First-principles data

formula  space group  system  functional  remark  result  experiment
triclinic In4S2Te3Se  #1  +2% biaxial strain parallel to (010)  SevenNet-0 (machine-learned potential)  -  lowest zone-center optical phonon frequency (negative if imaginary) 34.50 1/cm  -
trigonal ordered Mg0.125Cd0.875S  #156  -  DFT-PBEsol  -  static dielectric constant 9.1  -
cubic Sr2AuCu  #225  -  AM05  -  elastic stiffness constant C44 19.89 GPa; ν_VRH 0.281; isotropic aggregate VP 3.015 km/s; transverse acoustic velocity vT in polycrystalline form 1.665 km/s; Debye temperature from elastic constants 185.4 K  -
orthorhombic Nb3B4  #71  -1.6% biaxial strain parallel to (100)  DFT-r2SCAN  -  DOS near EF (about ±0.2 eV) 0.267 states/eV per atom; strain energy per atom 10.95 meV/atom; ⟨σ∥⟩ (tension positive) -10.82 GPa  -
orthorhombic Al5P2As2Sb  #44  under 6 GPa  PET-OMAD-S (machine-learned potential)  -  average volume per atom 21.3 Å³ per atom  -
triclinic InHSe  #2  -  HSE06+D3(BJ)  -  formation energy per atom -0.37 eV atom⁻¹  -
tetragonal ordered Mg0.4Cd0.6O  #139  -  DFT-PBEsol  -  lowest zone-center optical phonon frequency (negative if imaginary) 71.65 1/cm  -
tetragonal BaSrSbF  #129  -  DFT-r2SCAN  -  lowest zone-center optical phonon frequency (negative if imaginary) 31.07 1/cm; relative permittivity εr (electronic contribution, averaged over directions) 5.905; long-wavelength refractive index n∞ averaged over polarisation directions 2.430  -
monoclinic Tl3In2Cl2Br3  #8  +1.2% biaxial strain parallel to (001)  DFT (LDA)  -  strain energy per atom 0.611 meV/atom; ⟨σ∥⟩ (tension positive) 0.257 GPa  -
MnRe3Ga4Si4  I4mm  +3% uniaxial strain along [110]  DFT-r2SCAN  without LO-TO splitting  highest Γ-point phonon frequency 446 1/cm  -
orthorhombic VS  #62  +0.75% shear deformation between [001] and [100]  DFT (LDA)  -  DOS near EF (about ±0.2 eV) 0.887 states/eV per atom; strain energy per atom 0.374 meV/atom; shear stress 1.244 GPa  -
In2Ga2AlAs5  R3m  -  DFT-PBEsol  -  compression modulus 63 GPa  -
trigonal Hf2N  #164  -  DFT-PBEsol  without LO-TO splitting  highest Γ-point phonon frequency 519 1/cm  -
trigonal B2NP  #156  +3% biaxial strain parallel to (10-10)  HSEsol  -  calculated direct gap Eg,dir 1.332 eV; strain energy per atom 28.65 meV/atom; ⟨σ∥⟩ (tension positive) 17.05 GPa  -
monoclinic Ba2BiSbO6  -  uniaxial ε_[100] = +3%, ε⊥ = 0  DFT-r2SCAN  without LO-TO splitting  highest Γ-point phonon frequency 660 1/cm  -
hexagonal GaTe  P63/mmc  -  HSE06+D3(BJ)  -  calculated direct gap Eg,dir 1.202 eV  GaTe (P63/mmc): smallest direct gap = 1.45 eV (film, optical transmission)